Simulation summary

MnFe2Co4Pt2 in P3m1, no. 156, biaxial ε∥ = +2%, (0001) plane
functional: HISS
computed band gap: 0.00 eV

Bi2S2Se in R-3m, no. 166
functional: LDA (VWN)
computed band gap: 0.52 eV

Cr7Se8 in C2/m, no. 12
functional: hybrid DFT (HSE06)
computed band gap: 0.00 eV

Hf3SSe2Te3 in P3m1, +0.8% biaxial strain in the (0001) plane
functional: hybrid DFT (HSE06)
computed band gap: 0.00 eV

Pb3SnZnTe5 in R3m
functional: optB88-vdW
computed band gap: 0.00 eV

GdVO3 in Pm-3m, no. 221, cell parameters taken from PrVO3
functional: PBEsol+DMFT
remark: 4f levels left out
computed band gap: 0.00 eV

ZnWSe4 in P2/c
functional: hybrid DFT (HSE06)
computed band gap: 0.00 eV

Heusler FeCo2Ga
functional: r2SCAN+SOC
computed band gap: 0.00 eV
experiment: band gap = 0 eV (metallic, no gap)

AuGaTe2 in I4/mcm, no. 140
functional: HSEsol
computed band gap: 0.00 eV

MnIrO4 in P2/m, no. 10, biaxial ε∥ = -2%, (100) plane
functional: DFT-LDA
computed band gap: 0.00 eV

indium telluride chloride in C2/m, no. 12
functional: evGW0@PBEsol
remark: doubtful: the cells may differ in a second way, such as a distortion that only some of them made, so their differences needn't come from the stated change
computed band gap: 2.45 eV

27H-SiC in P3m1, -0.5% biaxial strain in the (0001) plane
functional: DFT (r2SCAN)
computed band gap: 2.31 eV
experiment: unstrained SiC (6H, P63mc): band gap = 3.0 eV (300 K, indirect)

HfZr2VTe8 in P2/m, no. 10
functional: HSE06+D3(BJ)
computed band gap: 0.00 eV

Mo15Sn2Se19 in R-3c, no. 167
functional: GFN1-xTB (tight binding)
computed band gap: 0.00 eV

MgSn2ZnTe4 in P2/m, no. 10
functional: WC
computed band gap: 0.00 eV

C12H14Cl2N2O8 in P-1, no. 2
functional: GW (G0W0@r2SCAN)
computed band gap: 6.21 eV

tetragonal CHN in I4mm
functional: vdW-DF-cx
computed band gap: 6.32 eV

AlGa3Te3Se in Cm, no. 8, biaxial ε∥ = +0.5%, (001) plane
functional: PBE0
computed band gap: 2.01 eV

RbZnSeH in R-3m
functional: M06
computed band gap: 3.51 eV

K2NiF4-type dicalcium germanate in I4/mmm, no. 139, biaxial ε∥ = +0.75%, (001) plane
functional: DFT-LDA
computed band gap: 3.29 eV

Cr4GeC2As in P-6m2, no. 187
functional: DFT (PBEsol)
computed band gap: 0.00 eV

indium(II) sulfide in Pnnm, no. 58, ε_[100] = -3%, uniaxial
functional: hybrid DFT (HSE06)
computed band gap: 2.35 eV
experiment: unstrained InS (orthorhombic, Pnnm): band gap = 2.11 eV (single crystal, 10 K, optical absorption)

C5N4 in R3c, no. 161, pressure: 1 GPa
functional: DD-r2SCANH
computed band gap: 9.57 eV

UCuSn in P63/mmc, +3% biaxial strain in the (0001) plane, other dimensions held
functional: hybrid DFT (HSE06)
computed band gap: 0.00 eV
experiment: unstrained UCuSn (CaIn2 type, P63/mmc): band gap = 0 eV (a metal, no gap)